Simulation summary

formula & space group & case & method & remark & result & lab value \\
\hline
ordered AlP0.5As0.5 & R3m & - & DFT-PBEsol & doubtful: it relaxed to a cell whose proportions differ from the given one's by over 8% & direction-averaged hole mass mh (harmonic mean) 0.283 m₀; Hill shear modulus 42.47 GPa; Young's modulus E in the Hill approximation 108.1 GPa; c11 144.2 GPa; c12 51.23 GPa & - \\
NdRbS2 & R-3m & +4.5% [0001]/[11-20] shear strain & DFT-PBEsol & - & mean nearest-neighbour (NN) spacing 2.898 Å; shortest Nd–neighbor distance in the first coordination shell 2.787 Å; longest Nd–X distance (X = first-shell neighbor) 2.819 Å & - \\
MgPd2Ag & P4/mmm & - & MS1 & doubtful: it relaxed to a cell whose proportions differ from the given one's by over 8% & enthalpy of formation -0.46 eV/atom & - \\
BaIrMgSr & R3m & (0001) biaxial strain, ε = -2.4% & DFT-PBEsol & - & average volume per atom 34.6 Å3/atom & - \\
rock-salt GaTe & Fm-3m & at 6 GPa & WC & - & N(E) within ~0.2 eV of EF 0.358 states/eV per atom; mean magnitude of the group velocity on the Fermi surface 12.54 10⁵ m/s & - \\
Al3CuIn2Se8 & P-4 & - & GW (G0W0 from HSE06) & - & calculated VBM–CBM gap 1.76 eV & - \\
CrLaRuSi2 & I-4m2 & - & DFT-PBEsol & - & enthalpy of formation -0.63 eV/atom & - \\
C20H12N4S4 & C2/c & - & r²SCAN+D3(BJ) & doubtful: two programs disagree under rVV10 & lattice constant c 18.15 Å & a = 11.796, b = 8.562, c = 18.814 Å (single crystal, 293 K, single-crystal X-ray diffraction, on the paper's own axes) \\
HgPbTe2 & P6_3mc & - & DFT (LDA) & - & electron effective mass 0.11 m₀ & - \\
Cr5Se2Te6 & C2/m & - & DFT-PBEsol & - & N(E) within ~0.4 eV of EF 0.432 states/eV per atom; spin polarization around the Fermi energy 69.36 %; maximum spin magnetic moment on a single atom 2.771 Bohr magnetons & - \\
1T-NbS2 & - & +2% [11-20] uniaxial strain & rev-vdW-DF2 & - & N(E) within ~0.2 eV of EF 0.604 states/eV per atom; mean magnitude of the group velocity on the Fermi surface 4.441 10⁵ m/s; total energy per atom referenced to zero strain 3.233 meV atom⁻¹; σ_uniaxial (tensile > 0) 2.830 GPa & - \\
MoN4RuTi2 & P-6m2 & - & HISS & - & average volume per atom 9.6 Å3/atom & - \\
HgI & I4/mmm & - & HSE06+D3 & - & calculated VBM–CBM gap 2.56 eV & band gap 2.37 eV (at 300 K, by optical absorption, on a single crystal) \\
Ag3AsS4 & Pmn2_1 & - & hybrid DFT (HSE06) & - & longest As–X distance (X = first-shell neighbor) 2.190 Å & - \\
FeIr4 & C2/m & -3% biaxial strain in the (001) plane & DFT-PBEsol & - & net spin moment 0.00 μB per atom & - \\
C6H10O3 & P3_2 & at a pressure of 8 GPa & rVV10 & - & average volume per atom 6.5 Å3/atom & C6H10O3 (P32) at ambient pressure: volume 8.81 Å³/atom (180 K, diffraction) \\
IrMnRhV & Pmmm & - & DFT (r2SCAN) & doubtful & mL (most magnetic element) 0.026 Bohr magnetons; Poisson's ratio (Hill) 0.280; polycrystalline longitudinal sound velocity 5.358 km/s; speed of sound (shear waves, polycrystal) 2.964 km/s; elastic Debye temperature θD 412.1 K & - \\
GaHgVZn & Pmma & - & hybrid DFT (HSE06) & doubtful: it includes the strain energy of another functional's geometry & relative energy vs. Pmmm ordering 14.32 meV atom⁻¹ & - \\
SeSnTi & P4/nmm & - & DFT (r2SCAN) & - & average volume per atom 20.3 Å3/atom & - \\
O4SiTi & I4_1/a & +4.5% [110] uniaxial strain & revTPSS & doubtful & direction-averaged hole mass mh (harmonic mean) 1.294 m₀ & - \\
AuNi2Zn & I4/mmm & - & DFT (r2SCAN) & - & enthalpy of formation -0.08 eV/atom & - \\
Ni5PbSi & P4/mmm & keeping the Ni5GeSi lattice & DFT-PBEsol & - & N(E) within ~0.2 eV of EF 0.209 states/eV per atom & - \\
Mo3NbS8 & Imm2 & - & HSE06+D3(BJ) & doubtful: it includes the strain energy of another functional's geometry & enthalpy of formation -1.09 eV/atom & - \\
Al2WZn & I-4m2 & - & PET-OMAD-S (machine-learned potential) & - & Hill shear modulus 93.47 GPa; Young's modulus E in the Hill approximation 233.0 GPa; ΔE relative to I4/mmm 15.09 meV atom⁻¹; Poisson's ratio (Hill) 0.247; polycrystalline longitudinal sound velocity 5.635 km/s; speed of sound (shear waves, polycrystal) 3.268 km/s & - \\